| Compound | Symmetry | Case | experimental value | Method | Remark | Result |
|---|---|---|---|---|---|---|
| BaSrTi2O6 | Amm2 | +4.5% biaxial strain in the (001) plane | Ba0.5Sr0.5TiO3 (alloy, Pm-3m): optical gap 3.96 eV (film) | PBE+U | - | theoretical band gap 2.35 eV |
| Hf<sub>2</sub>PtS<sub>5</sub>Se | - | 2D form, uniaxially strained in-plane by +2%, normal to a shortest lattice vector | - | HSE06@PBE | - | theoretical band gap 1.84 eV |
| RuBiO<sub>3</sub> | Pm-3m | - | - | HSE06 hybrid DFT | - | largest spin moment on one atom 0.723 μB |
| Y<sub>2</sub>ScAlN<sub>4</sub> | R3m | - | - | DFT (PBEsol) | - | energy of formation -1.62 eV per atom |
| W<sub>2</sub>MoCrN<sub>4</sub> | P-3m1 | ε_[11-20] = +0.75%, uniaxial | - | r2SCAN meta-GGA | doubtful | density of states within about 0.2 eV of the Fermi level 0.423 states/eV per atom |
| BiSbTe3 | P3m1 | at 2 GPa | - | rev-vdW-DF2 | - | volume 32.0 Å³ per atom |
| Li<sub>2</sub>PbMgP<sub>2</sub>O<sub>8</sub> | P-3 | ε_[11-20] = +1.6%, uniaxial | - | GLLB-SC | - | theoretical band gap 8.01 eV |
| ordered Al<sub>1.5</sub>In<sub>0.5</sub>O<sub>3</sub> | R3 | - | - | mBJ | - | mean electron mass 0.41 electron masses |
| GeSiO4 | Pmn21 | - | - | CHGNet 0.3.0 (machine-learned potential) | without LO-TO splitting | top optical phonon 872 cm⁻¹ |
| AuSn<sub>2</sub>Sb<sub>2</sub> | C222 | - | - | r2SCAN meta-GGA | - | longest distance from Sb to its first shell of neighbours 3.105 Å |
| silica | C2/c | - | SiO2 (phase not stated): band gap 9.0 eV (indirect) | DFT (PBEsol) | - | theoretical band gap 5.69 eV |
| MgCd3S3Se | R3m | - | - | PET-OMat-S (machine-learned potential) | - | energy of formation -0.82 eV per atom |
| Mg<sub>7</sub>PbSe<sub>6</sub>Te<sub>2</sub> | Amm2 | - | - | DFT (PBEsol) | - | mean electron mass 0.55 electron masses |
| ScIn<sub>2</sub>GaN<sub>4</sub> | Cmmm | ε_[001] = +2.25%, uniaxial | - | DFT (PBE) | - | volume 12.1 Å³ per atom |
| CaAu<sub>5</sub> | F-43m | - | - | MACE-MPA-0 (machine-learned potential) | - | volume 20.3 Å³ per atom |
| CoZnOS | P3m1 | (0001) in-plane biaxial strain of +1.2% | - | DFT (PBEsol) | - | volume 14.8 Å³ per atom |
| CaMg2N2 | P-3m1 | - | - | r2SCAN meta-GGA | - | volume 13.1 Å³ per atom |
| GaB<sub>5</sub>N<sub>4</sub>P<sub>2</sub> | Amm2 | under 2 GPa | - | PBE+D3(BJ) | - | lattice constant a 6.383 Å; lattice constant b 2.815 Å; lattice constant c 15.13 Å; density 2.954 g/cm³; mean distance to the nearest neighbour 1.557 Å; shortest distance from N to its first shell of neighbours 1.381 Å |
| Li<sub>2</sub>NbSbO<sub>6</sub> | R-3 | - | - | DFT (PBE) | - | elastic Debye temperature 661.6 K |
| YSc<sub>2</sub>N<sub>3</sub> | P-3m1 | ε_[1-100] = +0.8%, uniaxial | - | PET-OMAD-S+D3(BJ) (machine-learned potential) | - | volume 11.9 Å³ per atom |
| RhCo | P-6m2 | - | - | DFT (PBEsol) | - | bulk modulus 244 GPa |
| GaAlB<sub>2</sub>N<sub>4</sub> | Amm2 | - | - | DFT-LDA | - | mean electron mass 0.48 electron masses |
| ordered Si<sub>0.5</sub>Ge<sub>0.5</sub> | Cm | - | Si0.5Ge0.5 (alloy, amorphous): optical gap 1.43 eV (film, hydrogenated a-Si,Ge:H, about 50 at.% Ge, magnetron sputtered, Tauc plot) | r2SCAN meta-GGA | - | theoretical band gap 0.72 eV |
| Hf<sub>3</sub>As<sub>4</sub> | I-43d | - | - | r2SCAN meta-GGA | - | volume 19.0 Å³ per atom |
| ordered Sn<sub>0.4</sub>Ge<sub>0.2</sub>Si<sub>0.4</sub> | R3m | - | - | TPSS | - | density of states within about 0.2 eV of the Fermi level 0.209 states/eV per atom |
| TiVO<sub>4</sub> | Pmn2<sub>1</sub> | - | - | WC | doubtful: it includes the strain energy of another functional's geometry | energy relative to the I-4m2 structure 5.01 meV/atom |
| PdSn4 | Ccce | -1.5% biaxial strain in the (100) plane | - | r²SCAN+rVV10 | - | theoretical band gap 0.00 eV |
| CoAgAl<sub>2</sub> | P4/mmm | - | - | SevenNet-l3i5 (machine-learned potential) | - | bulk modulus 129 GPa |
| thallium arsenic selenide | R3m | (10-10) in-plane biaxial strain of +1% | unstrained Tl3AsSe3 (R3m): refractive index 3.15 (single crystal, at 3390 nm, light polarised perpendicular to [100]) | DFT (PBE) | doubtful | mean electronic relative permittivity 10.24; long-wavelength refractive index (mean over directions) 3.200 |
| Pd | I4/mmm | - | Pd (Fm-3m): volume 14.75 Å³/atom (diffraction) | SevenNet-l3i5 (machine-learned potential) | - | volume 15.7 Å³ per atom |
| IrMoO<sub>4</sub> | Cmmm | - | - | DFT (PBE) | not the ground state | lattice constant a 6.478 Å; lattice constant b 6.545 Å; lattice constant c 3.164 Å; density 8.717 g/cm³; mean distance to the nearest neighbour 1.990 Å; shortest distance from O to its first shell of neighbours 1.966 Å |
| Sn2GeSi5 | Cmm2 | - | - | DFT-LDA | doubtful: the gap is so narrow that the bands may be inverted | hole mass (harmonic mean over directions) 0.170 m_e |